Bi2InAg3O6 [C2/m, #12] was studied in GGA-PBEsol, where its mean atomic volume equals 16.9 Å³/atom.
CuLaOTe [P4/nmm, #129] was studied in PET-OMAD-S (machine-learned potential), where its mean atomic volume equals 19.6 Å³/atom.
Within MACE-MPA-0 (machine-learned potential), Cd2AsCl [P3m1, #156] (remark: doubtful: it relaxed to a cell whose proportions differ from the given one's by over 8%) is found to have a mean atomic volume of 31.9 Å³/atom.
In2Ga2Se3S [Fmm2] was studied in GGA-PBEsol, where its mean atomic volume equals 24.0 Å³/atom.
Experimentally, AlSb (F-43m) has a volume of 28.86 Å³/atom (diffraction). cubic AlSb was studied in GGA-PBE, where its mean atomic volume equals 30.1 Å³/atom.
Within GGA-PBE, Cd6S3TeSe2 [P31m, #157] is found to have a mean atomic volume of 28.8 Å³/atom.
Sn2CuAu [P-6m2, #187] was studied in r²SCAN, where its mean atomic volume equals 20.7 Å³/atom.
Within r²SCAN, ZrNbC2 [R-3m] is found to have a mean atomic volume of 12.1 Å³/atom.
Within MACE-MPA-0 (machine-learned potential), Fe2Y3 [P6_3/m, #176] is found to have a mean atomic volume of 23.0 Å³/atom.
In experiments on TiBaO3 (Pm-3m), the volume is 12.86 Å³/atom (diffraction). cubic TiBaO3 was studied in GGA-PBEsol, where its mean atomic volume equals 12.8 Å³/atom.
LaLuN2 [P4/mmm] was studied in MACE-MPA-0 (machine-learned potential), where its mean atomic volume equals 16.2 Å³/atom.
As measured, ZrNi (Cmcm) has a volume of 16.65 Å³/atom (diffraction). Within EAM (force field), B33 ZrNi [Cmcm] (remark: doubtful: it relaxed to a cell whose proportions differ from the given one's by over 8%) is found to have a mean atomic volume of 15.8 Å³/atom.
PbMg [Pmma, #51] was studied in GGA-PBEsol, where its mean atomic volume equals 25.2 Å³/atom.
Within PBE+D3(BJ), ordered NbBr3.5Cl0.5 [Cm, #8] is found to have a mean atomic volume of 28.3 Å³/atom.
Al3Ni2Co [P2_1/m, #11] was studied in PET-OMat-S (machine-learned potential), where its mean atomic volume equals 11.9 Å³/atom.
ordered ZnSe0.5Te0.5 [P3m1, #156] was studied in GGA-PBEsol, where its mean atomic volume equals 25.1 Å³/atom.
ZrAl2O5 [Cmcm, #63] was studied in r²SCAN, where its mean atomic volume equals 11.1 Å³/atom.
Within PBE+D3(BJ), Bi2Sb2S3TeSe2 [Cm] is found to have a mean atomic volume of 26.3 Å³/atom.
Within PET-OMat-S (machine-learned potential), ordered Ge0.5Si0.5O2 [Pmn2_1, #31] is found to have a mean atomic volume of 8.9 Å³/atom.
When Ru (P63/mmc) is measured, the volume is 13.55 Å³/atom (diffraction). Within LDA, Ru [Fm-3m] is found to have a mean atomic volume of 13.2 Å³/atom.
Within GGA-PBE, Ru2HfSc [P4/mmm, #123] is found to have a mean atomic volume of 16.8 Å³/atom.
When CaAg (Cmcm) is measured, the volume is 27.22 Å³/atom (diffraction). CaAg [Cmcm] was studied in PET-OMat-S (machine-learned potential), where its mean atomic volume equals 27.4 Å³/atom.
Experiment gives Li2MnO2 (P-3m1) a volume of 9.38 Å³/atom (diffraction). Li2MnO2 [P-3m1] was studied in rigid-ion Morse (force field), where its mean atomic volume equals 9.3 Å³/atom.
Within PET-OMat-S (machine-learned potential), Cu2ZnSnSTe3 [P1] is found to have a mean atomic volume of 26.9 Å³/atom.
Within GGA-PBEsol, Ni3PtCo3Fe [P-4m2, #115] is found to have a mean atomic volume of 11.2 Å³/atom.
Ir2Se3 [Pbcn, #60] was studied in MACE-MPA-0 (machine-learned potential), where its mean atomic volume equals 19.1 Å³/atom.
FeCo2O4 [Fd-3m] was studied in GGA-PBEsol, where its mean atomic volume equals 9.3 Å³/atom.
W2Ta [Fmmm, #69] was studied in GGA-PBEsol, where its mean atomic volume equals 16.2 Å³/atom.
Experiment gives ZrO2 (P21/c) a volume of 11.70 Å³/atom (diffraction). rutile-type ZrO2 was studied in GGA-PBEsol, where its mean atomic volume equals 12.8 Å³/atom.
Within GGA-PBEsol, WHfO4 [Pmmm, #47] is found to have a mean atomic volume of 11.8 Å³/atom.
SnSiGe [Cm, #8] was studied in GFN1-xTB (tight binding), where its mean atomic volume equals 25.8 Å³/atom.
Experiment gives YKF4 (P32) a volume of 15.83 Å³/atom (293 K, diffraction). Within LDA, YKF4 [R-3m, #166] is found to have a mean atomic volume of 14.8 Å³/atom.